DFT results

## ordered Cs₀.₆Na₀.₄Cl in P4/mmm
DFT-PBE results
ΔEf: -1.80 eV atom⁻¹

## ordered Ba₀.₅Sr₀.₅ZrO₃ in Pmm2
DFT-r2SCAN results
volume per atom: 14.6 Å³ per atom

## 21R-SiC
revTPSS results
DOS near EF (about ±0.4 eV): 0.180 states/eV per atom

## Sr2HfTiO6 in Pmm2, +3% biaxial strain in the (010) plane
DFT-r2SCAN results
lattice parameter a: 4.147 Å
b: 7.837 Å
c-axis lattice parameter: 4.179 Å
theoretical density: 6.084 g/cc
mean NN distance: 2.100 Å
smallest first-neighbour distance of titanium: 1.814 Å

## MoSnO₄ in Cmmm, shear strain of +2.4% between the [010] and [100] directions
DFT-PBE results
total magnetic moment per atom: 0.00 μB per atom

## ordered Ta₀.₅Nb₀.₅C in P6̄m2, under 3 GPa
PET-OMat-S (machine-learned potential) results
volume per atom: 11.2 Å³ per atom

## NaFeSn2O6 in C2/c
MACE-MPA-0 (machine-learned potential) results
remark: not the ground state
volume per atom: 14.4 Å³ per atom

## NbVO5 in Cm, -3.6% biaxial strain in the (001) plane, other dimensions held
DFT-PBE results
harmonic mean of the directional hole effective masses: 1.946 m_0

## hexagonal Ta5Si3 in P63/mcm, -1% biaxial strain in the (0001) plane
r²SCAN+rVV10 results
DOS near EF (about ±0.4 eV): 0.560 states/eV per atom

## Pb₃ZnSe₄ in P3m1
revTPSS results
remark: doubtful: it includes the strain energy of another functional's geometry
ΔEf: -0.37 eV atom⁻¹

## corundum-type Ti₂O₃, uniaxial strain ∥ [0001]: +1%
GFN1-xTB (tight binding) results
volume per atom: 9.5 Å³ per atom
measured: unstrained Ti2O3 (R-3c): volume = 10.44 Å³/atom (diffraction)

## Cd₄HfSnO₈ in P2/m, (010) biaxial strain, ε = +0.5%
DFT-PBE results
harmonic mean of the directional hole effective masses: 1.797 m_0
energy relative to the unstrained structure: 0.417 meV per atom
mean biaxial stress (tension positive): 1.212 GPa

## Cu6Sn5 in C2/c, -1.5% biaxial strain in the (001) plane
DFT-r2SCAN results
theoretical energy band gap: 0.00 eV
measured: unstrained Cu6Sn5 (C2/c): band gap = 0 eV (metallic, no gap)

## Ba₂TiSnO₆ in P4/mmm
DFT-r2SCAN results
theoretical lowest direct band-gap energy E_dir: 2.481 eV

## half-Heusler ScNiSb
AM05 results
lowest zone-center optical phonon frequency (negative if imaginary): 214.9 1/cm

## Mn₃Co₃Ga₂N₂ in Pmmm
MACE-MPA-0 (machine-learned potential) results
ΔEf: -0.32 eV atom⁻¹